First-principles data

cubic AcHO in F4̄3m, (110) face, 6.2 Å thick film by GGA-PBEsol => calculated smallest valence-to-conduction band gap at the same k-point 3.048 eV
monoclinic lanthanum scandium oxide in P2₁/m, (001) face, 12.8 Å thick film by GGA-PBEsol => calculated smallest valence-to-conduction band gap at the same k-point 3.513 eV [experiment: bulk LaScO3 (Pnma): band gap 6.0 eV (onset of optical conductivity)]